crystal; space group; case; method; remark; result; experimental value
CdCN2; #166; under biaxial strain of +1% in the (0001) plane, other dimensions fixed; PBEsol; -; "min. optical phonon freq. at Γ (imag. as negative) 178.0 cm^-1; ε∞ (isotropic average) 4.603; static refractive index n(0) averaged over directions 2.145; birefringence Δn (ne − no) 0.732"; -
NaLi2O9; #44; -; HSE06; -; volume 10.6 Å³ per atom; -
Sc2ZrN3; Immm; -; r2SCAN; -; formation energy per atom -2.16 eV/atom; -
NbMo5PtAl; #25; -; PET-MAD-S 1.6 (machine-learned potential); -; "G_Hill 121.8 GPa; Hill Young's modulus EH 304.9 GPa; Voigt-Reuss-Hill Poisson ratio ν_VRH 0.252; longitudinal sound velocity vl (polycrystalline) 5.899 km/s; polycrystalline shear wave velocity 3.396 km/s; θD from the mean sound velocity 449.1 K"; -
Rb2CaThSe4; #10; -; PET-OMat-S (machine-learned potential); -; formation energy per atom -1.68 eV/atom; -
Ti3Mo; Immm; -; PBEsol; -; incompressibility 138 GPa; -
K3ClBr2; #164; under 0.5 GPa; WC; -; theoretical energy gap 4.50 eV; -
Al2TaC3; #164; (10-10) in-plane biaxial strain of -1%; MACE-MPA-0 (machine-learned potential); without LO-TO splitting; ω_max(Γ) 602 cm^-1; -
CdMnS2; #25; -; r2SCAN+rVV10; not the ground state; net magnetization 1.25 μ_B/atom; -
Nb3Ru; #223; -; PBEsol; doubtful; density of states within about 0.4 eV of the Fermi energy 0.735 states/eV per atom; -
orthorhombic RuB2; -; (100) in-plane biaxial strain of +0.5%; r2SCAN; -; theoretical energy gap 0.00 eV; unstrained RuB2 (Pmmn): band gap 0 eV (a metal, no gap)
Ag3Cd; #221; -; RPA@r2SCAN; -; formation energy per atom -0.09 eV/atom; -
AuSbF6; #148; -; SevenNet-l3i5 (machine-learned potential); without LO-TO splitting; ω_max(Γ) 565 cm^-1; -
BeMgCd2Te4; #111; (001) in-plane biaxial strain of -1.6%; GLLB-SC; -; theoretical smallest valence-to-conduction band gap at the same k-point 2.545 eV; -
ordered Ga0.6In0.4P0.8Sb0.2; #8; -; PBEsol; -; harmonic average of the effective mass of holes over crystal directions 0.121 m_0; -
CaZnSi; #109; -; N12; -; formation energy per atom -0.30 eV/atom; -